CaSiO₃ (space group C2/c, no. 15) by r2SCAN => bulk modulus K 80 GPa; vs measured: bulk modulus 86 GPa (single crystal, single-crystal X-ray diffraction in a diamond-anvil cell to 9.94 GPa)
Ti5ON4 (space group Immm) by r2SCAN => lowest principal value of ρe-ph at room temperature from r2SCAN with any correction for spin-orbit interaction 26.79 micro-ohm cm
Dy2Hg3 (space group R-3m) by r2SCAN (remark: 4f moments left out) => magnetization M 0.00 μ_B/atom
Bi2SnTe4 (space group R-3m) by rev-vdW-DF2 => density 7.32 g/cm^3, energy relative to competing phases -5 meV atom⁻¹; vs measured: density 7.49 g/cm³ (trigonal, calculated from lattice parameters)
β-Cd₃TeO₆ by r2SCAN => r2SCAN-BTE κl ∥ a at room temperature 4.72 W/m·K, lattice thermal conductivity along the b axis at room temperature (BTE, r2SCAN) 4.72 W/m·K, phonon thermal conductivity along the c axis at room temperature from r2SCAN Boltzmann transport calculations 4.15 W/m·K, phonon mean free path at 50% cumulative lattice thermal conductivity at room temperature (BTE, r2SCAN) 54.1 nm, κL (avg., isotopically pure, 300 K, r2SCAN-BTE) 4.56 W/m·K, fractional four-phonon contribution to the inverse lifetime of heat-carrying phonons at room temperature from Boltzmann transport theory at the r2SCAN level 9.1 %
MnCo₅ (space group P3̄m1, no. 164) by r2SCAN => largest atomic magnetic moment 3.32 Bohr magnetons, magnetization 2.20 T, magnitude of the spin polarization at the Fermi level 66 %, energy of the lowest non-ferromagnetic order relative to the ferromagnetic state 160 meV per magnetic atom
SrPtSn (space group Pnma) by r2SCAN => E_form -0.94 eV per atom
InGeSe (space group R-3m) by r2SCAN+rVV10 => bulk modulus K 35 GPa
Sc₂MgSi₂ (space group P4/mbm, no. 127) by r2SCAN => r2SCAN square-wire resistivity ρ (w = 8 nm, T = 300 K, any SOC correction included) 35.2 micro-ohm cm, electron transport relaxation time τtr at room temperature (Drude model, r2SCAN, incl. any SOC correction) 21.3 fs, electron-phonon resistivity at 77 K in the Ziman approximation 2.60 micro-ohm cm, plasma frequency ωp (r²SCAN, with any spin-orbit correction) 2.80 eV, phonon-limited TCR at room temperature (r2SCAN, including any SOC correction) 0.402 % per K, ρ_max/ρ_min over directions (r2SCAN, SOC-corrected where applicable) 1.66
ZnBeTe2 (space group P-4m2) by r2SCAN with independent particles and HSE06's gap => difference in optical absorption threshold between polarizations 0.32 eV, independent-particle electronic dielectric constant 7.27, maximum theoretical power conversion efficiency (PCE) of a solar absorber layer 500 nm thick 3.7 %, α(589 nm) 0.00 per μm
YThAs₂ (space group I4₁/amd, no. 141) by r2SCAN+rVV10 => volume per atom 25.8 Å^3/atom
TlAcO3 (space group P21/m) by G0W0@r2SCAN (with r2SCAN's spin-orbit coupling added) => calculated smallest direct gap from G0W0 with spin-orbit coupling 3.14 eV, calculated minimum direct gap minus fundamental gap from G0W0 with spin-orbit coupling 0.37 eV
tetragonal spinel ZnMn₂O₄ by r2SCAN+U => E_form -1.97 eV per atom; vs measured: formation enthalpy -1337 kJ/mol (hetaerolite, 298.15 K)
monticellite (CaMgSiO₄), temperature: 300 by PBEsol => κL along the c axis at room temperature from the phonon BTE with PBEsol 7.33 W/m·K; vs measured: thermal conductivity 3.18 W/(m K) (monticellite, 298 K)
(102) SmZnAsO surface (space group P4/nmm, no. 129) by r2SCAN => surface energy σ 0.75 J/m^2
Bi2Mo3O12 (space group P21/c) by HSE06 => calculated minimum direct band gap 4.01 eV, calculated energy gap including spin-orbit interaction 3.74 eV, density 6.03 g/cm^3, energy relative to competing phases 6 meV atom⁻¹; vs measured: band gap 2.88 eV, density 6.197 g/cm³ (α, X-ray density)
MgHfO₃ (space group R3c, no. 161) by QSGW => calculated Eg 8.78 eV
KNaLaNbO₅ (space group P4/nmm, no. 129) by HSE06, of the electrons alone, at long wavelengths => birefringence 0.055, n 1.794
Ag2Ga2SeS3 (space group C2) by Boltzmann equation in r2SCAN => ratio of coherence conductivity κc to total lattice thermal conductivity κL at room temperature (BTE with the r2SCAN functional) 14.94 %, anisotropy factor κ_lat(max)/κ_lat(min) at room temperature from the BTE with the r2SCAN meta-GGA 1.19, lattice thermal conductivity along the least conductive direction at room temperature (BTE, r2SCAN) 0.72 W/m·K, average frequency-normalised phonon linewidth at room temperature (Boltzmann transport, r2SCAN) 4.00 %, r2SCAN BTE lattice thermal conductivity at room temperature, averaged over x, y and z 0.79 W/m·K
Rb₃Au₃As₂ (space group R3̄m, no. 166) by PBEsol, with the gap widened to HSE06's => ε∞ (scissor-corrected to the HSE06 gap) 7.3, total (electronic + ionic) dielectric constant with the gap shifted to that of HSE06 13.7
Ni₄Ta₂O₉ (space group P3̄c1, no. 165) by r2SCAN+U => density 7.73 g/cm^3, energy relative to competing phases 17 meV atom⁻¹
Ba₄Ti₁₁O₂₆ (space group P1, no. 1) by r2SCANh => calculated Eg 3.94 eV
(112̄3) Ti₃Co₄Cu surface (space group R3̄m, no. 166) by r2SCAN => surface energy σ 2.58 J/m^2
Ba₅La₃Te₈ (space group R3̄m, no. 166) by r2SCAN+rVV10 => bulk modulus K 42 GPa
perovskite TmGaO₃ by r2SCAN => volume per atom 10.7 Å^3/atom
Sr₄Ag₃Mn₂O₄S₄ (space group Ibam, no. 72) by r2SCAN => E_form -1.88 eV per atom
CaF2-type CoSi₂ by r2SCAN => r.m.s. velocity on the Fermi surface 7.98 10⁵ m/s, plasma frequency for light polarized along a 6.54 eV, plasma energy along the b direction 6.54 eV, plasma frequency for light polarized along c 6.54 eV
Sc₅Pt₂Sb (space group I4/mcm, no. 140) by r2SCAN => magnetization M 0.00 μ_B/atom
Pb₃Mn₅V₂O₁₆ (space group P3̄m1, no. 164) by r2SCAN+U => modulus of rigidity (G) 46 GPa, Young's modulus of elasticity 123 GPa
TiGe₄O₁₀ (space group P1̄, no. 2), gap: own, wavelength: 633, pitch: 285, height: 316 by r2SCAN, with independent particles => refractive index n of the film at 633 nm 2.21, film k at 633 nm 0.00
MgBe₂Te₃ (space group Cc, no. 9) by HSE06 => calculated minimum direct band gap 3.10 eV, calculated energy gap including spin-orbit interaction 2.47 eV
TmMn2 (space group P63/mmc) by Meep, on r2SCAN => photomask dense-line image contrast 95.5 %, reticle-induced offset in best focus between two pitches 9.2 nm